Calculated properties

At the r2SCAN meta-GGA level, TaNbW2Mo2 [Amm2] shows a density of states within about 0.2 eV of the Fermi level of 0.453 states/eV per atom. According to DFT (PBE), HfWO$_4$ [Pc, monoclinic] has a volume of 11.7 Å³ per atom. According to SCAN, PdSn$_4$ [Ccce, orthorhombic] has a calculated band gap of 0.00 eV. At the PET-OMat-S (machine-learned potential) level, a two-dimensional crystal of In$_2$TeSe (in-plane ε$_{xx}$ = ε$_{yy}$ = +1.5%) (remark: without LO-TO splitting) shows a highest zone-center phonon frequency of 196 cm⁻¹. According to WC, SnGeSe$_4$ [I$\bar{4}$, tetragonal] (remark: doubtful: it relaxed to a cell whose proportions differ from the given one's by over 8%) has a hole mass (harmonic mean over directions) of 0.326 m_e. According to MEAM (force field), Mn2Fe5Ni [Amm2] has a volume of 11.8 Å³ per atom. At the DFT (PBEsol) level, lanthanum copper oxyselenide [P4/nmm, tetragonal] (-1% biaxial strain parallel to (110)) (remark: without LO-TO splitting) shows a highest zone-center phonon frequency of 450 cm⁻¹. According to r2SCAN meta-GGA, WSiC$_2$ [P6$_3$mc, hexagonal] (remark: without LO-TO splitting) has a highest zone-center phonon frequency of 786 cm⁻¹. According to DFT-LDA, Al2InGaO6 [P-3m1] (on the lattice of Sc2InGaO6) has a hole mass (harmonic mean over directions) of 1.429 m_e. At the PET-MAD-S 1.6 (machine-learned potential) level, HgMgSeTe [R3m] (remark: without LO-TO splitting) shows a highest zone-center phonon frequency of 249 cm⁻¹. According to DFT-LDA, Ga$_3$V$_3$P$_8$ [P$\bar{6}$, hexagonal] has a formation energy of -0.02 eV per atom. According to r2SCAN+rVV10, W$_2$Si$_3$C$_5$ [I$\bar{4}$m2, tetragonal] (remark: doubtful: the average over energy may be far from the value at the Fermi level itself, and can even change the other way) has a density of states within about 0.2 eV of the Fermi level of 0.309 states/eV per atom. At the HSE06 hybrid DFT level, TlAlPAs [P3m1, trigonal] shows a calculated band gap of 0.84 eV. As measured, WSi2 (I4/mmm) has a highest zone-centre phonon of 450 cm⁻¹ (film, Raman scattering). At the PET-OMat-S (machine-learned potential) level, tetragonal tungsten disilicide [I4/mmm, tetragonal] (-1.5% biaxial strain parallel to (100)) (remark: without LO-TO splitting) shows a highest zone-center phonon frequency of 456 cm⁻¹. According to DFT (PBEsol), a sheet of MgIn2Se4 has a lattice constant a of 4.061 Å, a mean distance to the nearest neighbour of 2.573 Å and a height between the outermost atoms of 10.13 Å. According to MACE-MPA-0 (machine-learned potential), W$_3$GeSi$_5$ [Fmm2, orthorhombic] (-1% [001] uniaxial strain) has an energy relative to the unstrained cell of 2.390 meV/atom and a uniaxial stress, positive in tension of -5.580 GPa. At the HSE06@PBE level, InGa$_3$Al$_2$N$_6$ [Pm, monoclinic] shows a calculated smallest direct gap of 2.670 eV. At the DFT-LDA level, Y$_6$ScGaN$_8$ [C2/m, monoclinic] shows a calculated band gap of 0.17 eV. At the DFT (PBE) level, Zr$_3$Ge$_3$N$_8$ [Imm2, orthorhombic] (+1% [001] uniaxial strain) shows a mean electron effective mass of 0.26 electron masses. At the Stillinger-Weber (force field) level, CdZnSSe [Pmc2$_1$, orthorhombic] (+1.2% [010] uniaxial strain) shows an energy relative to the unstrained cell of 0.992 meV/atom and a uniaxial stress, positive in tension of 1.130 GPa. According to PET-OMAD-S (machine-learned potential), Sn$_2$Si$_3$CGe$_4$ [R3m, rhombohedral] (remark: without LO-TO splitting) has a highest zone-center phonon frequency of 540 cm⁻¹. According to r2SCAN meta-GGA, cubic RuSnBa2O6 [Fm-3m, No. 225] has a net magnetic moment of 0.21 μB per atom. At the WC level, AuInO$_2$ [R$\bar{3}$m, rhombohedral] (lattice fixed to that of AgInO$_2$) shows a calculated band gap of 0.00 eV. At the DFT (PBEsol) level, Ga$_2$NAs [P3m1, trigonal] (lattice fixed to that of Ga$_2$NP) shows an elastic constant C33 of 253.0 GPa and an elastic constant C44 of 39.74 GPa.